Simulation summary

rocksalt hafnium nitride (Fm-3m)
functional: DFT (PBE)
DOS within ~0.2 eV of EF: 0.312 states/eV per atom
⟨vF⟩: 10.64 10⁵ m/s
direction-averaged Drude plasma frequency: 9.157 eV
direction-averaged resistivity scaling figure of merit (ρ0λ): 6.532 10⁻¹⁶ Ω m²
experiment: HfN (Fm-3m): plasma energy = 7.3 eV (film, 295 K, Drude-Lorentz fit to published optical spectra)

HfTa3C4 (P4/mmm)
functional: BLYP
DOS within ~0.2 eV of EF: 0.333 states/eV per atom

LaZn (Pm-3m), lattice fixed to that of YZn
functional: DFT (PBE)
DOS within ~0.2 eV of EF: 0.920 states/eV per atom
⟨vF⟩: 4.984 10⁵ m/s

tetragonal cesium superoxide, (110) plane strained biaxially by +3%, remaining dimensions unchanged
functional: DFT (PBE)
DOS within ~0.2 eV of EF: 2.269 states/eV per atom
⟨vF⟩: 0.822 10⁵ m/s

Li2PtAl (F-43m)
functional: r2SCAN meta-GGA
DOS within ~0.2 eV of EF: 0.327 states/eV per atom
⟨vF⟩: 9.069 10⁵ m/s

NaAlSi (P4/nmm)
functional: r2SCAN meta-GGA
DOS within ~0.2 eV of EF: 0.095 states/eV per atom

PtAgCu2 (I-4m2)
functional: DFT (PBE)
DOS within ~0.2 eV of EF: 0.339 states/eV per atom
⟨vF⟩: 8.006 10⁵ m/s

KBi2 (Fd-3m)
functional: DFT-LDA
remark: doubtful
DOS within ~0.2 eV of EF: 0.285 states/eV per atom

fcc copper, at a pressure of 3 GPa
functional: DFT (PBEsol)
DOS within ~0.2 eV of EF: 0.296 states/eV per atom
⟨vF⟩: 10.90 10⁵ m/s
direction-averaged Drude plasma frequency: 9.140 eV
direction-averaged resistivity scaling figure of merit (ρ0λ): 6.452 10⁻¹⁶ Ω m²
experiment: Cu (Fm-3m) at ambient pressure: plasma energy = 9.3 eV (bulk, Drude parameter)

δ-TiCu
functional: DFT (PBEsol)
DOS within ~0.2 eV of EF: 1.227 states/eV per atom
⟨vF⟩: 3.856 10⁵ m/s

NiAs-type SnCu, at a pressure of 6 GPa
functional: DFT (PBEsol)
DOS within ~0.2 eV of EF: 0.289 states/eV per atom
⟨vF⟩: 11.58 10⁵ m/s
direction-averaged Drude plasma frequency: 8.364 eV
basal-plane Drude plasma energy ħω_p: 8.705 eV
ωp ∥ c: 7.637 eV
direction-averaged resistivity scaling figure of merit (ρ0λ): 8.847 10⁻¹⁶ Ω m²

Ti2HfC2N (I4mm)
functional: r2SCAN meta-GGA
DOS within ~0.2 eV of EF: 0.241 states/eV per atom
shear modulus (VRH average): 202.8 GPa
modulus of elasticity (Hill average): 482.9 GPa
single-crystal elastic constant C11: 515.7 GPa
single-crystal elastic constant C12: 131.4 GPa
single-crystal elastic constant C13: 119.4 GPa

AuCu3-type YIn3
functional: PBE+SOC
DOS within ~0.2 eV of EF: 0.475 states/eV per atom

CaGa2 (R-3m)
functional: AM05
DOS within ~0.2 eV of EF: 0.457 states/eV per atom
⟨vF⟩: 7.353 10⁵ m/s

Nb (Im-3m)
functional: r2SCAN meta-GGA
DOS within ~0.2 eV of EF: 1.454 states/eV per atom
⟨vF⟩: 5.848 10⁵ m/s
direction-averaged Drude plasma frequency: 9.261 eV
direction-averaged resistivity scaling figure of merit (ρ0λ): 3.966 10⁻¹⁶ Ω m²
experiment: plasma energy = 7.21 eV (from infrared Drude fit, optical), product of resistivity and mean free path = 3.7 10⁻¹⁶ Ω m² (the empirical constant of Goodman and Kuhn)

Nb2AlC MAX phase (P6_3/mmc), ε_biax = -4.5% in the (10-10) plane
functional: r2SCAN meta-GGA
DOS within ~0.2 eV of EF: 0.340 states/eV per atom
strain energy per atom: 72.53 meV per atom
half-trace of the in-plane stress tensor (compression negative): -18.54 GPa

TiTaNb2 (P4mm), lattice fixed to that of TiTaW2
functional: r2SCAN meta-GGA
DOS within ~0.2 eV of EF: 1.399 states/eV per atom
⟨vF⟩: 4.335 10⁵ m/s

beta-brass (CuZn)
functional: DFT-LDA
DOS within ~0.2 eV of EF: 0.244 states/eV per atom
⟨vF⟩: 13.60 10⁵ m/s
direction-averaged Drude plasma frequency: 9.778 eV
direction-averaged resistivity scaling figure of merit (ρ0λ): 7.064 10⁻¹⁶ Ω m²

hcp yttrium (P6_3/mmc), (11-20) plane strained biaxially by +1.5%, remaining dimensions unchanged
functional: DFT (PBE)
DOS within ~0.2 eV of EF: 2.029 states/eV per atom
⟨vF⟩: 2.536 10⁵ m/s
strain energy per atom: 5.114 meV per atom
half-trace of the in-plane stress tensor (compression negative): 1.436 GPa

fcc silver, at a pressure of 10 GPa
functional: SCC-DFTB (tight binding)
DOS within ~0.2 eV of EF: 0.313 states/eV per atom
⟨vF⟩: 12.19 10⁵ m/s

lanthanum hexaboride (Pm-3m), +3% uniaxial deformation along [001]
functional: r2SCAN meta-GGA
DOS within ~0.2 eV of EF: 0.132 states/eV per atom
strain energy per atom: 13.21 meV per atom
uniaxial tensile stress (negative in compression): 13.49 GPa

MgAgP (F-43m)
functional: DFT (PBEsol)
DOS within ~0.2 eV of EF: 0.051 states/eV per atom
single-crystal elastic constant C11: 82.99 GPa
single-crystal elastic constant C12: 83.31 GPa
single-crystal elastic constant C44: 31.94 GPa

MoVC2 (R-3m)
functional: DFT (PBEsol)
DOS within ~0.2 eV of EF: 0.555 states/eV per atom
⟨vF⟩: 5.160 10⁵ m/s
shear modulus (VRH average): 201.8 GPa
modulus of elasticity (Hill average): 506.2 GPa
single-crystal elastic constant C11: 601.1 GPa
single-crystal elastic constant C12: 196.4 GPa

B2 ruthenium aluminide (Pm-3m), ε_biax = +1.6% in the (001) plane
functional: DFT (PBEsol)
DOS within ~0.2 eV of EF: 0.801 states/eV per atom
⟨vF⟩: 5.502 10⁵ m/s
direction-averaged Drude plasma frequency: 7.782 eV
basal-plane Drude plasma energy ħω_p: 7.766 eV
ωp ∥ c: 7.814 eV
direction-averaged resistivity scaling figure of merit (ρ0λ): 5.585 10⁻¹⁶ Ω m²